DFT results

tetragonal LaMo2Si2N [I4/mmm] by HISS -> volume per atom 16.6 Å^3/atom
Co3Ni2 [C2/m] by HSE06 hybrid DFT (remark: doubtful: the cell isn't fully relaxed) -> volume per atom 11.4 Å^3/atom
tetragonal CdZn4STe4 [I-4], fixed MgZn4STe4 cell by rMGGAC -> calculated smallest valence-to-conduction band gap at the same k-point 2.542 eV
NbTiN [P31m], on the lattice of NbVN by r2SCAN meta-GGA -> density of states within about 0.2 eV of the Fermi energy 0.375 states/eV per atom
monoclinic ordered ZrSe1.75S0.25 [Cm] by DD-r2SCANH+SOC -> calculated smallest valence-to-conduction band gap at the same k-point 1.004 eV
tetragonal WIr2Cu [I4/mmm] by PET-OMat-S (machine-learned potential) -> volume per atom 14.3 Å^3/atom
Ca3CdF8 [Pm-3m] by DFT (PBEsol) -> polycrystalline transverse sound velocity 3.109 km/s, Θ_D (elastic) 437.6 K
InAlSe3 [C2/m], at 1.5 GPa by HSE06+D3(BJ) -> calculated smallest valence-to-conduction band gap at the same k-point 1.555 eV
tetragonal Hf3Ir2Cu [P4/mmm] by SevenNet-l3i5 (machine-learned potential) (remark: doubtful: it relaxed to a cell whose proportions differ from the given one's by over 8%) -> formation energy per atom -0.70 eV atom⁻¹
monoclinic W2TaVC2 [Cm] by DFT (PBEsol) -> density ρ 14.05 g cm⁻³, avg. NN distance r_NN 2.074 Å, unit cell dimension a 9.776 Å, b 2.978 Å, cell length c 5.146 Å, β angle of the conventional unit cell 100.4 degrees
CdCN2 [R-3m], +2.4% shear strain between [11-20] and [1-100] by DFT-LDA -> calculated smallest valence-to-conduction band gap at the same k-point 2.421 eV
cubic ZrRuNiMg [F-43m] by BEEF-vdW -> lowest zone-centre optic mode frequency (negative when imaginary) 162.0 cm⁻¹
rhombohedral In4GaPAs4 [R3m], +3% (0001) biaxial strain by EV93 -> calculated smallest valence-to-conduction band gap at the same k-point 0.250 eV
rhombohedral GeSi6C [R3m], ε_[1-100] = +0.8%, uniaxial by BEEF-vdW -> calculated energy band gap 0.00 eV
monoclinic Ca2HfZrAs4 [P2/m] by DFT (PBEsol) (remark: without LO-TO splitting) -> highest optical phonon frequency at Γ 241 cm⁻¹
Ta6V2CrCo3 [Immm] by DFT (PBEsol) -> formation energy per atom -0.08 eV atom⁻¹
tetragonal InGa2AlP4 [P-4m2] by r2SCAN meta-GGA -> calculated smallest valence-to-conduction band gap at the same k-point 1.757 eV
SrCa3Li2 [P4mm], on the lattice of SrCa3Zn2 by PBEsol+SOC -> density of states within about 0.2 eV of the Fermi energy 1.026 states/eV per atom
Mo by DFT (PBEsol) -> ν (Hill average) 0.304, polycrystalline P-wave velocity 6.579 km/s, polycrystalline transverse sound velocity 3.490 km/s, Θ_D (elastic) 467.1 K; vs measured: Poisson's ratio 0.3, longitudinal speed of sound 6250 m/s (298 K), transverse speed of sound 3497 m/s (bcc, polycrystal), Debye temperature 474 K (from the elastic constants, on a single crystal)
tetragonal NaZnAsO4 [I-4] by PBEsol+D3(BJ) -> calculated energy band gap 3.03 eV
HgSn3Te3Se [Amm2] by DFT (PBEsol) -> formation energy per atom -0.25 eV atom⁻¹
monoclinic La3N2Se [C2/m] by r2SCAN meta-GGA -> volume per atom 21.5 Å^3/atom
monoclinic TiTeH2 [Cm] by DFT-LDA -> density of states within about 0.4 eV of the Fermi energy 0.293 states/eV per atom
orthorhombic V5Al [Cmmm], at p = 5 GPa by HSE06 hybrid DFT -> calculated energy band gap 0.00 eV
hexagonal Ti6HfAl [P-6m2], (0001)-plane biaxial strain: +1%, cell clamped out of plane by DFT (PBEsol) -> lowest zone-centre optic mode frequency (negative when imaginary) 88.63 cm⁻¹
tetragonal Au4SnSb [P4/mmm] by HISS+SOC -> calculated energy band gap 0.00 eV
tetragonal FePtNi2 [P4/mmm] by r2SCAN+SOC -> net magnetization 1.30 μ_B/atom
tetragonal CaAgCu [P4/nmm] by r2SCAN meta-GGA -> formation energy per atom -0.10 eV atom⁻¹
tetragonal ordered BaS0.5Se0.5 [P4/mmm] by B3PW91 -> calculated smallest valence-to-conduction band gap at the same k-point 3.375 eV
trigonal Ir2NiSi6 [P-3m1] by r2SCAN meta-GGA -> density of states within about 0.2 eV of the Fermi energy 0.222 states/eV per atom
tetragonal Cs2TeO4 [I4/mmm], fixed Rb2TeO4 cell by DFT-LDA -> calculated smallest valence-to-conduction band gap at the same k-point 1.940 eV
Zr2Al [I4/mcm] by mBEEF -> volume per atom 20.8 Å^3/atom